First-principles data

MgZnO2 in C2/m, +3% uniaxial strain along [010], other dimensions held by PBEsol → static dielectric constant 20.0
MoGe in P213, No. 198 by PBE → density 8.971 g/cm³, mean distance to the nearest neighbour 2.506 Å, lattice constant a 4.998 Å, mean distance from the Mo site to its 13 nearest neighbours 2.859 Å
MnBiSbTe4, sheet by HSE06 → electron affinity 3.80 eV
Sn3N4 in P31c by HSE06@PBE → calculated smallest direct gap 1.455 eV; vs expt.: Sn3N4 (γ, spinel, Fd-3m): band gap 1.55 eV
KLiNb2O6 in R3 by PBE (remark: doubtful) → mean distance from the K site to its 6 nearest neighbours 2.752 Å
Li2Ag4PtNi in R-3m, No. 166 by PW91 (remark: doubtful: it includes the strain energy of another functional's geometry) → formation energy -0.11 eV/atom
CdZnSeTe in Pmm2, No. 25 by BLYP+D3 → volume 29.1 Å³/atom
SrBiO2Cl in Cmcm, No. 63 by PBE → calculated smallest direct gap 3.666 eV; vs expt.: band gap 3.5 eV (powder)